Simulation summary

WC gives L12 Cu3Pd an atomic volume of 12.4 Å^3/atom. Experimentally, it has a volume of 12.56 Å³/atom (diffraction).
r2SCAN gives Al3Ga2AsSb4 (space group Cm) (+1% uniaxial strain along [010]) an atomic volume of 28.1 Å^3/atom.
mTASK predicts that MnTiHfBa3O9 (space group P3m1) has a calculated energy gap of 1.93 eV.
r2SCAN gives C2N4O4Se3 (space group C2/c) a harmonic mean of the directional hole effective masses of 4.801 m_e.
OFR2 gives dialuminum monoxide (space group I41/amd) a calculated energy gap of 0.00 eV.
PBEsol+DMFT predicts that β-divanadium pentoxide (space group P21/m) has a maximum long-time d-shell magnetic moment in the paramagnetic phase of 0.021 μ_B and a largest instantaneous d-electron local moment of 1.464 μ_B.
LDA (VWN) predicts that the Mg-Ti-Cd-Ga compound MgTiCdGa (space group Pmmm) has a D(E) averaged from about 0.2 eV below to about 0.2 eV above E_F of 0.483 states/eV per atom and an average v_F of 4.165 10⁵ m/s.
r²SCANh gives Cd2Sn2AsSb3 (space group C2) (-2.25% biaxial strain in the (100) plane) a calculated energy gap of 0.23 eV.
LDA predicts that lithium cadmium nitride (Li4CdN2) (space group C2/m) (-2.4% biaxial strain in the (0001) plane) has a harmonic mean of the directional hole effective masses of 1.165 m_e, a strain energy of 6.412 meV/atom and an average in-plane stress (σ_xx + σ_yy)/2 (tensile > 0) of -4.229 GPa.
LAK predicts that Ge2Sn3C3 (space group Pm) (+1.5% uniaxial strain along [100]) has an atomic volume of 18.8 Å^3/atom.
RPA@r²SCAN predicts that bismuth monotelluride (space group P63/mmc) has an energy relative to the rock-salt phase of 23.72 meV/atom.
r2SCAN predicts that the Rh-Pt compound RhPt5 (space group Cmmm) has a ρ_calc of 19.85 g/cm3, a mean nearest-neighbour distance of 2.757 angstrom, an a of 3.914 angstrom, a unit cell dimension b of 11.77 angstrom, a c of 3.916 angstrom and a Pt-site bond length averaged over the 12 nearest neighbours of 2.772 angstrom.
HSE06 gives LaRhGa4Si2 (space group P4/mmm) a bulk modulus B_0 of 101 GPa.
TPSS gives La3NOS2 (space group C2/m) (remark: doubtful: it includes the strain energy of another functional's geometry) a ΔH_f of -2.42 eV/atom.
SevenNet-l3i5 (machine-learned potential) gives the Ba-Ga-Sn compound Ba3Ga4Sn2 (space group C2/m) a bulk modulus B_0 of 35 GPa.
r²SCAN+rVV10 gives H2Mn2O3 (space group P-3m1) (remark: not the ground state) an atomic volume of 9.5 Å^3/atom.